Simulation summary

Compound	Symmetry	System	experiment	Method	Remark	Result
Ge$_{2}$O$_{8}$SiSn	P1	-0.75% (001) biaxial strain	-	HSE06@PBE	-	calculated smallest direct gap 5.225 eV
TaSi$_{2}$ (tantalum disilicide)	Fddd	-	TaSi2 (P6222): density 9.1 g/cm³ (ceramic, 298 K)	PBE	-	density 8.881 g/cm³; mean distance to the nearest neighbour 2.548 Å; lattice constant a 4.800 Å; lattice constant b 8.532 Å; lattice constant c 8.661 Å; mean distance from the Ta site to its 10 nearest neighbours 2.732 Å
NiAg3	P4/mmm	-0.5% uniaxial strain along [110]	-	WC	doubtful	density of states within about 0.2 eV of the Fermi level 0.556 states/eV per atom
Si$_{2}$C (disilicon carbide)	P$\bar{3}$m1	-	-	PET-OMAD-S (machine-learned potential)	-	energy of formation 1.02 eV/atom
NbO$_{6}$Pb$_{2}$Sn	P4/mmm	5 GPa	-	LDA	-	calculated band gap 0.00 eV
TiTa6	R-3	+1.5% biaxial strain in the (0001) plane	-	PBEsol	-	density of states within about 0.2 eV of the Fermi level 1.490 states/eV per atom; mean in-plane stress, positive in tension 3.569 GPa
Co$_{2}$Cu	I4/mcm	-	-	PBE	-	volume 11.9 Å³/atom
δ-CuTi	-	-	volume 14.08 Å³/atom (diffraction)	PBE	-	volume 14.4 Å³/atom
Ba$_{2}$HfO$_{6}$Pb	Fm$\bar{3}$m	-	-	MACE-MPA-0 (machine-learned potential)	-	bulk modulus 136 GPa
Pb2TiSnO6	Fm-3m	+1% uniaxial strain along [110]	-	PBEsol	-	volume 12.8 Å³/atom
Cd$_{5}$MgS$_{3}$Se$_{3}$	P3m1	-	-	SevenNet-0 (machine-learned potential)	-	volume 27.6 Å³/atom
Cd$_{3}$MnSe$_{4}$	Pmm2	-	-	PBEsol	-	hole mass (harmonic mean over directions) 0.257 m_e; largest spin moment on one atom 4.028 μB
ordered Sn$_{0.1}$Si$_{0.9}$	Imm2	-	-	PBE	-	calculated smallest direct gap 0.290 eV
SrTiO$_{3}$ (strontium titanate)	Amm2	-	SrTiO3 (Pm-3m): formation enthalpy -400.9 kcal/mol (298 K)	MACE-MPA-0 (machine-learned potential)	-	energy of formation -3.30 eV/atom
Li$_{4}$N$_{4}$NbSc	P2/m	uniaxially strained by -1% along [100]	-	PBEsol	-	hole mass (harmonic mean over directions) 0.472 m_e; energy relative to the unstrained cell 0.641 meV/atom; uniaxial stress, positive in tension -1.834 GPa
ordered Nb$_{0.5}$Ta$_{0.5}$	P4/mmm	-	-	SCAN	-	volume 18.2 Å³/atom
Cu$_{2}$O$_{4}$PbSi	Pmmm	-	-	PBE+D3(BJ)	-	volume 11.2 Å³/atom
ordered CdS$_{0.5}$Se$_{0.5}$	P4/mmm	6 GPa	-	LDA	-	lattice constant a 3.785 Å; lattice constant c 5.363 Å; density 7.257 g/cm³; mean distance to the nearest neighbour 2.677 Å; shortest distance from Cd to its first shell of neighbours 2.677 Å; longest distance from Cd to its first shell of neighbours 2.682 Å
SiGe9	Imm2	-	-	r²SCAN	-	hole mass (harmonic mean over directions) 0.073 m_e
N$_{2}$NaSb	R$\bar{3}$m	-	-	PBEsol	doubtful	calculated band gap 1.62 eV
Ti2Ag	I4/mmm	at 1.5 GPa	-	PBE	-	density of states within about 0.2 eV of the Fermi level 0.732 states/eV per atom; mean Fermi velocity 3.244 10⁵ m/s
zinc-blende ZnS	F-43m	+0.75% shear strain between [001] and [110]	unstrained ZnS (β, F-43m): static permittivity 8.3	PBEsol	-	static permittivity 9.0
ordered InTe$_{0.5}$Se$_{0.5}$	R3m	-	-	PET-OMat-S+D3(BJ) (machine-learned potential)	-	lowest optical phonon at the zone centre (negative if imaginary) 35.66 cm⁻¹
ordered In$_{0.5}$Al$_{0.5}$N	P3m1	+3% (0001) biaxial strain	In0.5Al0.5N (alloy, wurtzite, P63mc): optical gap 2.56 eV (film, sputtered on sapphire, degenerate n-type 10^20-10^21 cm-3, Burstein-Moss shifted)	PBEsol	-	calculated band gap 0.75 eV